DFT results

PET-MAD-S 1.6 (machine-learned potential) gives Ta3Nb7 [C2/m] (remark: without LO-TO splitting) a highest optical phonon frequency at Γ of 176 cm-1.

MACE-MPA-0 (machine-learned potential) predicts that La4Y4SnGe3S2 [Amm2] (remark: without LO-TO splitting) has a highest optical phonon frequency at Γ of 435 cm-1.

PET-OMat-S (machine-learned potential) predicts that ScTiCu4 [P4/mmm] (remark: without LO-TO splitting) has a highest optical phonon frequency at Γ of 270 cm-1.

DFT (PBEsol) predicts that Cs2HI [P4/mbm] (+0.5% biaxial strain in the (001) plane) (remark: without LO-TO splitting) has a highest optical phonon frequency at Γ of 611 cm-1.

DFT (r2SCAN) gives rutile magnesium fluoride [P4_2/mnm] (+3% biaxial strain in the (110) plane, other dimensions held) (remark: without LO-TO splitting) a highest optical phonon frequency at Γ of 484 cm-1. In experiments on unstrained MgF2 (rutile, P42/mnm), the highest zone-centre phonon is 511.2 cm⁻¹ (single crystal, 300 K, Raman spectroscopy).

DFT (r2SCAN) predicts that CoCu3 [I4/mmm] (remark: without LO-TO splitting) has a highest optical phonon frequency at Γ of 265 cm-1.

DFT (PBEsol) gives FeInF6 [R-3m] (remark: not the ground state; without LO-TO splitting) a highest optical phonon frequency at Γ of 529 cm-1.

DFT (PBEsol) predicts that Cu2NiSn3 [Cmmm] (remark: without LO-TO splitting) has a highest optical phonon frequency at Γ of 211 cm-1.

PET-OMat-S (machine-learned potential) predicts that V3WGe8 [Immm] (remark: without LO-TO splitting) has a highest optical phonon frequency at Γ of 259 cm-1.

DFT (PBEsol) predicts that Mg2Ga2O5 [P6_3/mmc] (remark: without LO-TO splitting) has a highest optical phonon frequency at Γ of 680 cm-1.

PET-OMat-S (machine-learned potential) predicts that RhPt3 [Pm-3m] (remark: without LO-TO splitting) has a highest optical phonon frequency at Γ of 194 cm-1.

DFT (PBEsol) gives CsLiInBi [R3m] (remark: without LO-TO splitting) a highest optical phonon frequency at Γ of 331 cm-1.

DFT (PBEsol) predicts that Hf5C4O [R-3m] (remark: without LO-TO splitting) has a highest optical phonon frequency at Γ of 666 cm-1.

DFT-LDA gives RbAgC2 [P4_2/mmc] (remark: without LO-TO splitting) a highest optical phonon frequency at Γ of 2025 cm-1. In experiments on RbAgC2 (P4/mmm), the highest zone-centre phonon is 1961 cm⁻¹ (powder, Raman).

r2SCAN+D3(BJ) gives C16H10O4S10 [P-1] (at 2 GPa) (remark: without LO-TO splitting) a highest optical phonon frequency at Γ of 3202 cm-1.

EAM (force field) gives Ta3W2Mo [Cmmm] (remark: without LO-TO splitting) a highest optical phonon frequency at Γ of 220 cm-1.

SevenNet-0+D3(BJ) (machine-learned potential) gives Ca2PbO3 [P-3m1] (remark: without LO-TO splitting) a highest optical phonon frequency at Γ of 472 cm-1.

DFT (PBEsol) gives MgLaCo2Sb2 [P-3m1] (remark: without LO-TO splitting) a highest optical phonon frequency at Γ of 316 cm-1.

EAM (force field) gives CoAu4Cu5 [P3m1] (remark: without LO-TO splitting) a highest optical phonon frequency at Γ of 256 cm-1.

PET-OMat-S (machine-learned potential) gives AlV3C2N2 [P-6m2] (remark: without LO-TO splitting) a highest optical phonon frequency at Γ of 724 cm-1.

PET-OMat-S (machine-learned potential) gives TlVBr6 [F-43m] (remark: without LO-TO splitting) a highest optical phonon frequency at Γ of 214 cm-1.

PET-OMat-S (machine-learned potential) gives FeRhNi2 [P4/mmm] (remark: without LO-TO splitting) a highest optical phonon frequency at Γ of 254 cm-1.

PET-OMat-S (machine-learned potential) predicts that MoTiGaC [P-3m1] (remark: without LO-TO splitting) has a highest optical phonon frequency at Γ of 641 cm-1.

PET-OMat-S (machine-learned potential) gives SrCa3Ni4 [P3m1] (remark: without LO-TO splitting) a highest optical phonon frequency at Γ of 273 cm-1.